Calculated properties

Calculations on the scandium bismuth aluminum oxide ScBi2AlO6 (space group R3, #146) with RPBE yield a mean electron effective mass of 0.57 electron masses. With DFT (PBE), we obtain for the calcium magnesium fluoride CaMgF4 (space group Pmn2_1, #31) a formation energy of -3.6 eV per atom. Calculations on the titanium oxide TiO2 (space group P3_221, #154) (under biaxial strain of +0.75% in the (0001) plane) with rigid-ion Morse (force field) yield an energy relative to the unstrained cell of 0.509 meV/atom and a mean in-plane stress, positive in tension of 0.569 GPa. With DFT (PBE), we obtain for the La-V-Co compound La2V6Co11 (space group R-3m, #166) a largest spin moment on one atom of 1.670 μB. With GW (G0W0@LDA), we obtain for tetragonal GeO2 (rutile-type starting structure) a theoretical band gap of 3.4 eV. In the lab, GeO2 (P42/mnm) shows a band gap of 4.68 eV (rutile, 10 K, optical absorption). With DFT-LDA, we obtain for AsBiLi2O6 (space group P4/m, #83) a volume of 11 Å³ per atom. Calculations on lonsdaleite Si with GFN1-xTB (tight binding) yield a shear modulus (Hill average) of 44.65 GPa, a Young's modulus (Hill average) of 113.5 GPa and an energy relative to the R-3 structure of -160.0 meV/atom. Measurements on Si (Fd-3m) find a shear modulus of 63.7 GPa (300 K) and a Young's modulus of 162 GPa. With DFT (PBE), we obtain for GaN2Sb (space group P-4m2, #115) a density of 6.032 g/cm³, a mean distance to the nearest neighbour of 2.077 Å, a lattice constant a of 3.404 Å, a lattice constant c of 5.214 Å and a mean distance from the Sb site to its 4 nearest neighbours of 2.306 Å. Calculations on the hafnium zirconium nitride HfZrN2 (space group P-6m2, #187) (under biaxial strain of -0.8% in the (0001) plane) with TPSS yield a density of states within about 0.2 eV of the Fermi level of 0.259 states/eV per atom. With rVV10, we obtain for Ga2AlBN4 (space group Pmm2) a volume of 13 Å³ per atom. Calculations on SSe3W2 (space group P3m1, #156) with rev-vdW-DF2 yield a formation energy of -0.6 eV per atom. Calculations on MnAu2 (space group I4/mmm) with optB86b-vdW yield a net magnetic moment of 1.3 μB per atom. In experiments on it, the saturation moment per atom is 1.16 μB (tetragonal, in a saturating field, field-induced ferromagnetic state, extrapolated to infinite field and 0 K, magnetization). With SevenNet-0 (machine-learned potential), we obtain for the barium strontium tin oxide Ba2SrSn3O9 (space group P4/mmm, #123) a volume of 14 Å³ per atom. Calculations on FePtNi2 (space group Pmm2) (-3% biaxial strain in the (001) plane) with SevenNet-0 (machine-learned potential) yield a volume of 12 Å³ per atom. With PET-OMat-S (machine-learned potential), we obtain for the Li-Ni-Hg-Sn compound Li4NiHg2Sn (space group R3m, #160) (+1.6% strain along the [0001] axis, no transverse cell relaxation) an energy relative to the unstrained cell of 1.029 meV/atom and a uniaxial stress, positive in tension of 1.187 GPa. Calculations on L12 Rh3Ta with PET-MAD-S 1.6 (machine-learned potential) yield a shear modulus (Hill average) of 143.4 GPa, a Young's modulus (Hill average) of 358.7 GPa, an elastic constant C11 of 384.4 GPa, an elastic constant C12 of 167.2 GPa, an elastic constant C44 of 172.8 GPa and a Poisson's ratio (Hill average) of 0.251.